{"compound": "FrK2F3", "space_group": "P-3m1", "system": "+1.2% uniaxial strain along [0001]", "method": "HSE06 hybrid DFT", "calculated band gap [eV]": 7.05}
{"compound": "LaPt3Al2", "space_group": "P6/mmm", "method": "DFT (PBEsol)", "V/N [Å^3/atom]": 17.9}
{"compound": "In2GaP3", "space_group": "I-4m2", "system": "-0.75% (001) biaxial strain", "method": "vdW-DF2", "V/N [Å^3/atom]": 26.7}
{"compound": "MgZn2O3", "space_group": "I4/mmm", "system": "-0.8% biaxial strain in the (001) plane", "method": "DFT (PBEsol)", "strain energy [meV atom⁻¹]": 1.157, "half-trace of the in-plane stress tensor (compression negative) [GPa]": -2.217}
{"compound": "BaO2", "space_group": "Cmcm", "method": "HSE06 hybrid DFT", "remark": "doubtful: it relaxed to a cell whose proportions differ from the given one's by over 8%; without LO-TO splitting", "highest optical phonon frequency at Γ [1/cm]": 937, "experiment": "BaO2 (I4/mmm): highest zone-centre phonon 843 cm⁻¹ (powder, Raman)"}
{"compound": "OsTeSe", "space_group": "Pmn21", "method": "mTASK", "orientationally averaged effective hole mass (harmonic average) [m₀]": 0.723}
{"compound": "Cd2AgSn", "space_group": "F-43m", "method": "DFT (PBEsol)", "ΔHf [eV/atom]": 0.11}
{"compound": "rock-salt MgSe", "space_group": "Fm-3m", "system": "-3% uniaxial strain along [111]", "method": "DFT-LDA", "calculated band gap [eV]": 1.55, "experiment": "unstrained MgSe (zinc blende, F-43m): band gap 4.05 eV (300 K)"}
{"compound": "BTe", "space_group": "P-3m1", "method": "r²SCAN+D3(BJ)", "density ρ [g/cc]": 5.460, "average nearest-neighbor distance ⟨dNN⟩ [Å]": 1.988, "lattice constant a [Å]": 3.569, "length of lattice vector c [Å]": 7.633, "average distance from the Te site to its 3 nearest neighbors [Å]": 2.300}
{"compound": "BaSrTiNbO6", "space_group": "F-43m", "system": "in the BaSrZrNbO6 lattice", "method": "DFT (PBEsol)", "intrinsic resistivity at 300 K [μΩ cm]": 29.3}
{"compound": "Sn4CdTe5", "space_group": "I4/m", "method": "r2SCAN meta-GGA", "ΔHf [eV/atom]": -0.29}
{"compound": "Ti3VAl2N2", "space_group": "P3m1", "method": "OFR2", "ΔHf [eV/atom]": -1.21}
{"compound": "AuPd", "space_group": "P-6m2", "system": "in the PtPd lattice", "method": "HSE06 hybrid DFT", "calculated band gap [eV]": 0.00}
{"compound": "CoAl2", "space_group": "Cmcm", "method": "HSE06 hybrid DFT", "V/N [Å^3/atom]": 12.6}
{"compound": "Sr3Be3SbAs2H3", "space_group": "R3", "method": "HISS+SOC", "effective mass of electrons [m₀]": 0.47}
{"compound": "Hf2Sn", "space_group": "I4/mmm", "system": "in the Ti2Sn lattice", "method": "r2SCAN meta-GGA", "lowest q = 0 optical phonon frequency ν_opt (minus sign if imaginary) [1/cm]": 177.0, "basal-plane ρe-ph at 300 K [μΩ cm]": 34.58, "c-axis electron-phonon resistivity at 300 K [μΩ cm]": 18.65, "electron-phonon interaction constant lambda": 0.191, "conduction-electron mean free path at 300 K [nm]": 11.96}
{"compound": "stannite-type Ag2ZnGeS4", "method": "rev-vdW-DF2", "V/N [Å^3/atom]": 21.9}
{"compound": "MgCO3", "space_group": "P321", "method": "r2SCAN meta-GGA", "lattice constant a [Å]": 4.617, "length of lattice vector c [Å]": 7.614, "density ρ [g/cc]": 2.989, "average nearest-neighbor distance ⟨dNN⟩ [Å]": 1.452, "min. Mg–1NN distance [Å]": 2.089, "maximum distance from Mg to its first-shell neighbors [Å]": 2.129, "experiment": "MgCO3 (calcite type, R-3c): density 3.009 g/cm³ (298 K, X-ray density)"}
{"compound": "SbSeCl", "space_group": "P63mc", "method": "HSE06+D3(BJ)", "V/N [Å^3/atom]": 26.7}
{"compound": "Sc4HfTiIn6", "space_group": "I4/mmm", "system": "+1.5% (001) biaxial strain", "method": "r2SCAN meta-GGA", "remark": "doubtful: two programs disagree under PBEsol", "density of states within about 0.4 eV of the Fermi energy [states/eV per atom]": 0.589}
{"compound": "KNbO2", "space_group": "R3m", "method": "PET-OMat-S (machine-learned potential)", "remark": "without LO-TO splitting", "highest optical phonon frequency at Γ [1/cm]": 582}
{"compound": "AsF3", "space_group": "Pna21", "system": "under 1.5 GPa", "method": "HSE06+D3(BJ)", "calculated smallest direct gap [eV]": 6.752}
{"compound": "PtTeI2", "space_group": "P21/m", "method": "rev-vdW-DF2", "ΔHf [eV/atom]": -0.39}
{"compound": "CdPbGeO4", "space_group": "Pmc21", "system": "-0.8% (100) biaxial strain", "method": "r2SCAN meta-GGA", "maximum distance from Ge to its first-shell neighbors [Å]": 2.024, "strain perpendicular to the (100) plane [%]": 0.585}